Calculated properties

Task: estimate the r²SCAN result for Cu substituting for Fe (next to 4 Fe and 4 Ge) in Fe2CoGe (space group F-43m) (25% Cu).
Answer: average of the 8 shortest interatomic distances from the doping site 2.509 Å and relative change in volume per atom 2.628 %

Q: What does HSE give for Si substituting for As (site 3 of 5) in In6Ga2As5Sb3 (space group Pm) (1 in 10)?
A: The calculated E_LUMO − E_HOMO is 0.000 eV.

Q: What does GGA-PBEsol give for a (11-20) slab of TaWN (space group No. 156) (7.6 Å thick layer)?
A: The average DOS within approximately ±0.2 eV of the Fermi level is 0.733 states/eV per atom.

Q: What does GGA-PBEsol give for V substituting for Nb in NbRh (space group P4/mmm) (1 in 16)?
A: The substitution energy is 0.2 eV.

Task: estimate the r²SCAN result for RbNbI2Cl4 (space group No. 2).
Answer: cell volume per atom 34 A^3/atom

Q: What does GGA-PBEsol give for neutral Va(Cr) in CrGa3 (space group No. 136) (Ga-rich limit, 32-atom supercell)?
A: The energy of formation is 1.4 eV.

Task: estimate the r²SCAN result for NbMoCuAl3 (space group P63mc).
Answer: cell volume per atom 14 A^3/atom

Task: estimate the r²SCAN-L result for neutral Ga(Ti) (14-fold site) in Ti4GaC2 (space group No. 63) (supercell of 42 atoms).
Answer: average DOS within approximately ±0.4 eV of the Fermi level 0.518 states/eV per atom

Q: What does GGA-PBEsol give for V substituting for W in Sr2CoWO6 (space group P21/c) (1 in 4)?
A: The average DOS within approximately ±0.4 eV of the Fermi level is 0.364 states/eV per atom, the spin polarization near the Fermi level is -72.11 %, the total magnetic moment per cell is 12.95 μ_B and the max. atomic spin moment ms is 2.668 μ_B.

Task: estimate the r²SCAN+D3(BJ)-ATM result for Na3LiCa4Tl4Sn4 (space group No. 215).
Answer: calculated E_gap 0.2 eV

Q: What does SOGGA give for Ta3WMo2 (space group No. 123)?
A: The average DOS within approximately ±0.2 eV of the Fermi level is 0.724 states/eV per atom.

Q: What does r²SCAN give for coesite (SiO2)?
A: The a-axis lattice constant is 7.148 Å, the lattice parameter b is 12.40 Å, the lattice constant c is 7.134 Å and the β (conventional cell) is 119.6 deg.
In experiments on it, a = 7.136, b = 12.369, c = 7.174 Å (coesite (monoclinic), single crystal, single-crystal X-ray diffraction, on the paper's own axes).

Q: What does HSE give for a neutral In vacancy (next to 3 Ag and 6 In) in Au3Ag3In2 (space group P3m1) (32-atom cell, from the pure elements) (remark: doubtful: it includes the strain energy of another functional's geometry)?
A: The energy of formation is -0.2 eV.

Q: What does r²SCAN give for a (100) slab of In3SbTe2 (space group No. 71) (6.5 Å thick layer)?
A: The average nearest-neighbor distance is 2.968 Å, the separation of the film's two opposite outermost atomic planes is 4.624 Å and the separation of the closest pair of atoms is 2.920 Å.

Task: estimate the vdW-DF2 result for neutral Va(Sn) in La3IrNi2Sn3 (space group No. 157) (supercell of 27 atoms).
Answer: average DOS within approximately ±0.4 eV of the Fermi level 0.601 states/eV per atom

Q: What does HSE give for C substituting for N (site 1 of 6) in Sc4InAlN6 (space group P3m1) (1 in 24)?
A: The calculated E_LUMO − E_HOMO is 0.000 eV.